Simulation summary

## W6TeS3 (Amm2, No. 38)
hybrid DFT (HSE06) results
density of states within about 0.2 eV of the Fermi level: 0.547 states/eV per atom

## NiCoV2Si2 (P-4m2, No. 115)
MACE-MPA-0 (machine-learned potential) results
remark: without LO-TO splitting
top optical phonon: 356 cm⁻¹

## Al5Cu4Mn (P4/mmm, No. 123)
DFT (PBEsol) results
energy of formation: -0.21 eV per atom

## InAu2Zr3 (P4/mmm, No. 123), uniaxial [001] strain of +1%
DFT (r2SCAN) results
density of states within about 0.2 eV of the Fermi level: 0.855 states/eV per atom
uniaxial stress, positive in tension: 0.824 GPa

## Ni2TiSc (P4/mmm, No. 123)
OFR2 results
volume: 14.4 Å³ per atom

## C12H12S4 (P21/c, No. 14), under an applied pressure of 8 GPa
r2SCAN+D3(BJ) results
remark: doubtful: two programs disagree under rVV10
mean electron mass: 3.78 electron masses

## Hf8Ni4As3P (Cm)
DFT (PBEsol) results
volume: 16.5 Å³ per atom

## CH3N3O2Se (P-1)
r2SCAN+D3(BJ) results
lowest optical phonon at the zone centre (negative if imaginary): 49.86 cm⁻¹

## BiNa3As6Se12 (P-3, No. 147)
PET-OMat-S (machine-learned potential) results
energy of formation: -0.36 eV per atom

## CaS2C2O6F6 (R-3), +2.4% biaxial strain in the (0001) plane, other dimensions held
rev-vdW-DF2 results
remark: doubtful
hole mass (harmonic mean over directions): 6.186 m_e

## Pt3Pd3Nb2 (Pmmm, No. 47)
SevenNet-0 (machine-learned potential) results
volume: 15.9 Å³ per atom

## thortveitite-type dimanganese diphosphate
DFT (PBEsol) results
net moment: 0.91 μB per atom

## BaTeCl (C2/m, No. 12)
M11-L results
remark: doubtful
mean electron mass: 1.54 electron masses

## CrBiO3 (Pm-3m)
PBEsol+SOC results
net moment: 0.00 μB per atom
lab value: CrBiO3 (C2/c): saturation moment per atom 0.01 μB (in a saturating field, approximate weak net moment of antiferromagnet, below 120 K)

## BiYNa2Te4 (P2/m, No. 10)
r2SCAN-L results
hole mass (harmonic mean over directions): 0.421 m_e

## HfSnPt2Se8 (P2/m)
rev-vdW-DF2 results
energy of formation: -0.57 eV per atom

## Ni4Hf5Ge (P4/mmm, No. 123)
hybrid DFT (HSE06) results
calculated band gap: 0.00 eV

## CdRb2GeSe4 (C2, No. 5)
SevenNet-0+D3(BJ) (machine-learned potential) results
remark: doubtful: it relaxed to a cell whose proportions differ from the given one's by over 8%
volume: 31.1 Å³ per atom

## RhNaS2 (R-3m, No. 166)
DFT (PBEsol) results
lattice constant a: 3.600 Å
lattice constant c: 18.57 Å
density: 4.543 g/cm³
mean distance to the nearest neighbour: 2.493 Å

## molybdenum(VI) fluoride (MoF6) (P-31m, No. 162), under an applied pressure of 1.5 GPa
HSE06+D3 results
volume: 13.6 Å³ per atom
lab value: MoF6 (Pnma) at ambient pressure: volume 14.21 Å³/atom (diffraction)

## Au4V (C2/m, No. 12), (100) in-plane biaxial strain of +3%, no out-of-plane cell relaxation
DFT (PBEsol) results
density of states within about 0.4 eV of the Fermi level: 0.786 states/eV per atom
largest spin moment on one atom: 2.194 μB
energy relative to the unstrained cell: 30.33 meV/atom
mean in-plane stress, positive in tension: 8.990 GPa
lab value: unstrained Au4V (I4/m): ordered moment 1 μB (for V, pulsed-field magnetization)

## Cu3Pd2Co2 (Imm2, No. 44), uniaxial [100] strain of +1%
EAM (force field) results
volume: 12.7 Å³ per atom

## AlNiIrFe (Pmmm, No. 47)
PET-OMat-S (machine-learned potential) results
energy of formation: -0.38 eV per atom

## Ti2FeSi2 (Immm, No. 71), under +4.5% shear between [001] and [010]
PBEsol+DMFT results
largest lasting moment of a d shell in the paramagnet: 0.347 μB
largest instantaneous moment of a d shell: 1.748 μB
mass enhancement of the quasiparticles: 1.314

## Cd2ZnSe3 (P3m1)
hybrid DFT (HSE06) results
calculated band gap: 1.66 eV
lab value: Cd2ZnSe3 (alloy, P63mc): band gap 1.99 eV (295 K, photoluminescence)

## TiZrGe2O8 (I-4, No. 82), (001) in-plane biaxial strain of +2.4%, no out-of-plane cell relaxation
DFT (r2SCAN) results
remark: doubtful
mean electron mass: 8.35 electron masses

## CH5NS2 (Pc, No. 7), under an applied pressure of 4 GPa
HSE06+D3 results
calculated smallest direct gap: 2.270 eV

## Al4PAsSb2 (Cm, No. 8), uniaxial [001] strain of +3%
evGW0@r2SCAN results
calculated band gap: 1.44 eV

## Cr2Mo3C2N3 (I4mm, No. 107)
PET-OMat-S (machine-learned potential) results
energy of formation: -0.14 eV per atom

## Nb5CN4 (R-3m)
DFT (r2SCAN) results
energy of formation: -1.08 eV per atom

## InZr4MgC2 (P-6m2, No. 187)
PET-OMat-S (machine-learned potential) results
bulk modulus: 93 GPa

## VMgO3 (Cmcm, No. 63), (100) plane strained biaxially by +2.4%
MACE-MPA-0 (machine-learned potential) results
energy relative to the unstrained cell: 11.79 meV/atom
mean in-plane stress, positive in tension: 5.236 GPa